Calculated properties

Compound	Symmetry	System	Theory	Remark	Result	measured
VWRu₄CuGe	P4/mmm, #123	-	r2SCAN meta-GGA	-	ΔHf -0.16 eV per atom	-
Si₃B₄O₁₂	P1, #1	-	r²SCAN+rVV10	-	D_calc 2.40 g/cm³; atomisation energy per atom 6.61 eV per atom	-
AlHf₂TaO₈	I4̄2m, #121	-	DFT (PBEsol)	-	ΔHf -3.21 eV per atom	-
Ta₉W	Cmmm, #65	-	phonons alone in PBEsol, at 300 K	-	electron mean free path at room temperature 3.8 nm	-
Pd₃P₂Se₆S₂	P3̄m1, #164	-	r²SCAN+rVV10	-	ΔHf -0.29 eV per atom	-
YBiV₂O₈	I4̄, #82	-	r2SCAN meta-GGA	-	volume 12.2 Å³ per atom	-
LiNbO2	P63/mmc	start: r²SCAN	GW (G0W0@r²SCAN)	-	calculated bandgap energy 2.46 eV	-
Re₃TcRu₂B₉	P3m1, #156	-	r2SCAN meta-GGA	-	G-modulus 239 GPa; Young modulus 580 GPa	-
YOF	P2₁/m, #11	-	r2SCAN meta-GGA	-	calculated bandgap energy 5.62 eV	YOF (R-3m): band gap = 7.2 eV (powder)
Ag₃BO₃	R32, #155	-	r²SCAN+rVV10	-	ΔHf -0.99 eV per atom	-
Cs₂HgSiTe₄(211)	I4̄2m, #121	-	r²SCAN+rVV10	-	surface energy per unit area 0.29 J m⁻²	-
ZnSnO2	C2/m	-	r2SCAN meta-GGA	-	bulk modulus B 48 GPa	-
TlTaS₃	Pnma, #62	-	r²SCAN+rVV10	-	bulk modulus B 40 GPa	-
BaPbV2O7	Pc	-	r²SCAN+rVV10	-	ΔHf -2.65 eV per atom	-
CdTiSiO₅	C2/c, #15	-	HSE06+D3	-	volume 11.1 Å³ per atom	-
Y₂Ir₃Cu	P4₃32, #212	-	r2SCAN meta-GGA	-	magnetization M 0.00 Bohr magnetons per atom	-
In₂Al₃Sb₅	C2, #5	carriers: electrons	full matrix elements in PBEsol, on HSE06's bands	not converged	full-matrix-element electron mobility 2100 cm²/(V s)	-
wolframite-type ScNbO₄	P2/c, #13	-	r2SCAN meta-GGA	-	calculated direct gap Eg^dir 4.05 eV	band gap = 4.8 eV (monoclinic wolframite-type, powder, UV-vis diffuse reflectance)
BiAsO₃(12̄0)	P1̄, #2	-	r²SCAN+D4	-	surface energy per unit area 0.45 J m⁻²	-
Cu₂CdSiO₄(001)	I4̄2m, #121	-	r2SCAN meta-GGA	-	WF 4.38 eV	-
Ba3Ir2O9	P-6m2	-	HSE06 hybrid DFT	-	volume 15.0 Å³ per atom	-
CsRb₂GaOS₂(111̄)	P2₁/c, #14	-	r2SCAN meta-GGA	-	ionization potential (IP) 3.61 eV	-
Bi₄CuRh₄SnIr₃Te₃Se₈	R3, #146	temperature: 600, bands: hse06, carriers: electrons, doping: 19	AMSET without the carriers' screening of phonons (r²SCAN's bands fitted to HSE06's, with spin-orbit coupling)	-	n-type carrier mobility at 600 K computed with AMSET 68 cm²/(V s); AMSET-calculated n-type mobility at 600 K along the axis with the second-highest mobility 60 cm²/(V s); polar optical phonon (POP) fraction of intrinsic electron scattering at 600 K 94 %; inverse electron lifetime due to polar phonons in the impurity-free crystal at 600 K 32.2 per ps; AMSET-calculated mobility at 600 K for an electron concentration of 10¹⁹ cm⁻³ 61 cm²/(V s); electrical conductivity at an electron concentration of 10¹⁹ cm⁻³ and 600 K (AMSET) 99 S/cm	-
Y₂TaC₂	P3̄m1, #164	-	r²SCAN+D4	-	magnetization M 0.04 Bohr magnetons per atom	-